Calculated properties

HSE06+D3 gives InGaS₂ (P3m1) (on the lattice of InGaSe2) a ⟨d_NN⟩ of 2.476 Å and an avg. NN distance at the S site (3 neighbors) of 2.476 Å. rev-vdW-DF2 predicts that HfTe5 (Cmcm) (-4.5% uniaxial strain along [100], other dimensions held) (remark: doubtful) has an E(ε) − E(0) of 17.00 meV/atom. PET-OMat-S (machine-learned potential) predicts that K₂CdGeSe₃S (Cm) has a V/N of 28 Å^3/atom. PBEsol gives X2-Sc₂SiO₅ (C2/c) a V/N of 12 Å^3/atom. r2SCAN+D3(BJ) predicts that C₁₈H₈B₂N₄O₄ (P-1) (at 2 GPa) (remark: without LO-TO splitting) has a highest phonon wavenumber at q = 0 (without LO–TO splitting) of 3279 cm⁻¹. MACE-MPA-0 (machine-learned potential) predicts that fcc Nb has a V/N of 19 Å^3/atom. In experiments on Nb (Im-3m), the volume is 17.98 Å³/atom (diffraction). MACE-MPA-0 (machine-learned potential) gives PdAuSb₂ (P-3m1) (at 1 GPa) a V/N of 23 Å^3/atom. mBEEF predicts that Ta₂Nb₅ (C2/m) has a calculated E_gap of 0.0 eV. r2SCAN predicts that SnPt₂SeS₂ (C2/m) has a density of electronic states g(E) within roughly 0.4 eV on either side of the Fermi level of 0.184 states/eV per atom. LDA gives MoMnIrGe (F-43m) a Poisson's ratio ν_H in the Hill approximation of 0.334, a longitudinal sound velocity v_l (polycrystalline) of 5.541 km s⁻¹, a polycrystalline shear wave velocity of 2.768 km s⁻¹ and a Θ_D (elastic) of 389.9 K. PBEsol predicts that CaHfPb2O6 (F-43m) (remark: without LO-TO splitting) has a highest phonon wavenumber at q = 0 (without LO–TO splitting) of 823 cm⁻¹. HSE06 predicts that TiTa₂NiSi₄ (Pmm2) (at 6 GPa) has a density of electronic states g(E) within roughly 0.2 eV on either side of the Fermi level of 0.456 states/eV per atom. r2SCAN predicts that Ba₇Y₃O₂ (Cmmm) (on the lattice of Ba7In3O2) has a compression modulus of 28 GPa. SCAN gives ReB₃ (R-3m) (remark: doubtful: it includes the strain energy of another functional's geometry) a ΔE_f of 0.0 eV per atom. r2SCAN predicts that Sn₂GeSi₅ (Ima2) has a relative energy vs. Amm2 ordering of 7.988 meV/atom. HSE12s predicts that L12 PdCu₃ has a longitudinal sound velocity v_l (polycrystalline) of 4.338 km s⁻¹, a polycrystalline shear wave velocity of 1.983 km s⁻¹ and a Θ_D (elastic) of 283.7 K. In experiments on PdCu3 (Fm-3m), the Debye temperature is 323 K (calorimetric, disordered). MS-B86bl gives Ru₂NiAl₃ (P4/mmm) a density of electronic states g(E) within roughly 0.2 eV on either side of the Fermi level of 0.545 states/eV per atom. HSE06 predicts that Cd3HgS2Se2 (R3m) (+1.6% biaxial strain in the (11-20) plane) has a calculated smallest direct gap of 1.050 eV, an E(ε) − E(0) of 3.415 meV/atom and a mean in-plane stress σ_∥ (positive = tensile) of 1.375 GPa. PBEsol predicts that GaSnO₃ (P-31m) has a static dielectric constant κ of 12. BEEF-vdW gives Co₄Rh₅Zn (P4/mmm) (+2% uniaxial strain along [100]) a density of electronic states g(E) within roughly 0.2 eV on either side of the Fermi level of 1.361 states/eV per atom, a spin polarisation near the Fermi level of -10.79 % and a highest spin magnetic moment among all atomic sites of 1.807 μB. MS-PBEl gives Cs₂H₂Te (C2/c) (+1% biaxial strain in the (010) plane) an effective mass of electrons of 0.67 m0. HSE06 gives CuAg₅As₂S₈ (C2) (at 2 GPa) a calculated smallest direct gap of 1.676 eV. r2SCAN+rVV10 gives V₃HfSSe₇ (Cm) a calculated E_gap of 0.0 eV. MGGAC predicts that HNiOF (R3m) (spins up-up-down-down) has a highest spin magnetic moment among all atomic sites of 1.738 μB.